Computed values

Within DFT (LDA), Rb3Nb2AsSe11 (space group Cc, monoclinic) is found to have a lattice constant a of 14.704 Å, a lattice constant b of 12.927 Å, a lattice constant c of 9.727 Å and a cell angle β of 99.50 degrees.

B2 ScRu (space group Pm-3m) was studied in r²SCAN+D3, where its lattice constant a equals 3.175 Å. Experiment gives it a = 3.203 Å (CsCl type).

Within r²SCAN+rVV10, NaInSe2 (space group R-3m, rhombohedral) is found to have a lattice constant a of 3.978 Å and a lattice constant c of 20.718 Å. Experimentally, NaInSe2 (R-3m) has a = 3.972, c = 20.89 Å (powder, X-ray diffraction).

β-ruthenium tetraphosphide was studied in r²SCAN+D3, where its lattice constant a equals 4.709 Å, its lattice constant b equals 7.136 Å, its lattice constant c equals 7.511 Å, its cell angle α equals 111.10 degrees, its cell angle β equals 90.37 degrees and its cell angle γ equals 100.52 degrees. When it is measured, a = 4.713 Å (diffraction, on the paper's own axes).

Within rVV10, YbCl2 (space group Pbca) is found to have a lattice constant a of 6.659 Å, a lattice constant b of 12.982 Å and a lattice constant c of 6.925 Å. Experimentally, it has a = 6.7, b = 13.18, c = 6.96 Å (diffraction, on the paper's own axes).

Within DFT-r2SCAN, NbF5 (niobium(V) fluoride) (space group C2/m, monoclinic) is found to have a lattice constant a of 9.580 Å, a lattice constant b of 14.422 Å, a lattice constant c of 5.042 Å and a cell angle β of 97.56 degrees. When it is measured, a = 9.627, b = 14.456, c = 5.128 Å (293 K, powder XRD, on the paper's own axes).

Within r²SCAN+D4, CoP (space group Pnma) is found to have a lattice constant a of 4.988 Å, a lattice constant b of 3.247 Å and a lattice constant c of 5.526 Å. Experiment gives it a = 5.076, b = 3.281, c = 5.599 Å (diffraction, on the paper's own axes).

Within HSE06+D3, CdP4 (space group P21/c) is found to have a lattice constant a of 5.198 Å, a lattice constant b of 5.079 Å, a lattice constant c of 7.542 Å and a cell angle β of 99.18 degrees. In experiments on it, a = 5.27, b = 5.19, c = 7.66 Å (X-ray diffraction, on the paper's own axes).

Within r²SCAN0, Rb2ZrF6 (rubidium hexafluorozirconate) (space group P-3m1, trigonal) is found to have a lattice constant a of 6.109 Å and a lattice constant c of 4.746 Å. Experiment gives it a = 6.16, c = 4.82 Å (X-ray diffraction).

antifluorite rubidium sulphide was studied in AM05, where its lattice constant a equals 7.766 Å. Experimentally, Rb2S (Fm-3m) has a = 7.65 Å.

Cs3Bi2I6Cl3 (space group P-3m1) was studied in DFT-PBE, where its lattice constant a equals 8.429 Å and its lattice constant c equals 10.329 Å. Experiment gives it a = 8.244, c = 10.034 Å (trigonal layered <111> halide perovskite, 300 K, synchrotron powder XRD refinement).

rock salt ytterbium(II) selenide (space group Fm-3m, cubic) was studied in vdW-DF2, where its lattice constant a equals 6.043 Å. Experimentally, it has a = 5.933 Å (B1).

Sb5O7I (space group P21/c) was studied in revPBE+D3, where its lattice constant a equals 6.732 Å, its lattice constant b equals 12.483 Å, its lattice constant c equals 13.326 Å and its cell angle β equals 121.19 degrees.

Within DFT (LDA), WCl6 (space group R-3) is found to have a lattice constant a of 5.867 Å and a lattice constant c of 15.985 Å. In experiments on it, a = 6.088, c = 16.68 Å (α).

Pb2(VO)3(SeO3)5 (space group Pnma, orthorhombic) was studied in PBE+D3 (remark: D3 may have made this false), where its lattice constant a equals 16.930 Å, its lattice constant b equals 10.815 Å and its lattice constant c equals 9.069 Å. Experiment gives it a = 17.013, b = 10.71, c = 9.059 Å (293 K, diffraction, on the paper's own axes).

L12 ScRh3 was studied in DFT-PBEsol, where its lattice constant a equals 3.871 Å. Measurements on ScRh3 (Pm-3m) find a = 3.898 Å (ordered Cu3Au type).

Within PBE+D3, K3NaSn3Se8 (space group P4/nbm, tetragonal) is found to have a lattice constant a of 8.059 Å and a lattice constant c of 13.687 Å.

alpha-strontium monoaluminate was studied in r²SCAN+D3, where its lattice constant a equals 5.151 Å, its lattice constant b equals 8.770 Å, its lattice constant c equals 8.398 Å and its cell angle β equals 93.51 degrees. Experimentally, SrAl2O4 (P21) has a = 8.444, b = 8.822, c = 5.16 Å (298 K, powder diffraction, on the paper's own axes).

AgAlTe2 (silver aluminium telluride) (space group I-42d, tetragonal) was studied in r²SCAN+D4, where its lattice constant a equals 6.348 Å and its lattice constant c equals 12.042 Å. When it is measured, a = 6.29, c = 11.83 Å (experiment).

graphite (C) (space group P63/mmc) was studied in vdW-DF-cx, where its lattice constant a equals 2.467 Å and its lattice constant c equals 6.577 Å. Measurements on it find a = 2.461, c = 6.708 Å (graphite).

Within PBE+D3, Pb3BiV3O12 (space group Cc, monoclinic) is found to have a lattice constant a of 10.810 Å, a lattice constant b of 15.285 Å, a lattice constant c of 9.356 Å and a cell angle β of 125.29 degrees.

Ag5IO6 (space group R-3c) was studied in DFT-HSE06, where its lattice constant a equals 5.968 Å and its lattice constant c equals 32.445 Å. When it is measured, a = 5.937, c = 32.147 Å (diffraction).

SrMn2As2 (space group P-3m1, trigonal) was studied in PBE0, where its lattice constant a equals 4.342 Å and its lattice constant c equals 7.315 Å. Experimentally, it has a = 4.29, c = 7.24 Å (trigonal, corrugated honeycomb Mn layers, single crystal, 5 K, single-crystal neutron diffraction).

tetragonal CsPb2Br5 was studied in AM05, where its lattice constant a equals 8.460 Å and its lattice constant c equals 16.004 Å. Experiment gives it a = 8.48, c = 15.25 Å (body-centered tetragonal, 300 K).

1T-titanium(IV) selenide (space group P-3m1, trigonal) was studied in SCAN, where its lattice constant a equals 3.553 Å and its lattice constant c equals 6.243 Å. When it is measured, a = 3.53, c = 6 Å (CdI2 type).

Within optB88-vdW, beta-silver(I) iodide (space group P6_3mc, hexagonal) is found to have a lattice constant a of 4.643 Å and a lattice constant c of 7.637 Å. When it is measured, a = 4.596, c = 7.5 Å (iodargyrite, zincite type, 298 K, X-ray diffraction).

CsYZnSe3 (space group Cmcm) was studied in DFT-PBEsol, where its lattice constant a equals 4.101 Å, its lattice constant b equals 15.766 Å and its lattice constant c equals 10.816 Å. In the lab, it shows a = 4.141, b = 15.815, c = 10.928 Å (153 K, diffraction, on the paper's own axes).

Within B3LYP, defect chalcopyrite ZnGa2Se4 (space group I-4) is found to have a lattice constant a of 5.703 Å and a lattice constant c of 11.139 Å. Measurements on ZnGa2Se4 (I-4) find a = 5.496, c = 10.99 Å (thiogallate).

Within rVV10, Ba5(BO3)3F (space group Pnma, orthorhombic) is found to have a lattice constant a of 7.624 Å, a lattice constant b of 14.932 Å and a lattice constant c of 10.364 Å. As measured, it has a = 7.608, b = 14.83, c = 10.287 Å (orthorhombic, Sr5(BO3)3F type, Pnma setting, X-ray diffraction, on the paper's own axes).

Within vdW-DF-cx, Rh2O3 (rhodium sesquioxide) (space group R-3c, rhombohedral) is found to have a lattice constant a of 5.134 Å and a lattice constant c of 13.816 Å. Experiment gives it a = 5.11, c = 13.82 Å (corundum type).

Within HSEsol, C15 LuRh2 is found to have a lattice constant a of 7.342 Å. Experiment gives LuRh2 (Fd-3m) a = 7.416 Å (diffraction).

Li2In2GeSe6 (space group Cc, monoclinic) was studied in LAK, where its lattice constant a equals 13.071 Å, its lattice constant b equals 7.620 Å, its lattice constant c equals 13.010 Å and its cell angle β equals 109.88 degrees. In the lab, it shows a = 12.723, b = 7.453, c = 12.67 Å (single crystal, 296 K, single-crystal diffraction, on the paper's own axes).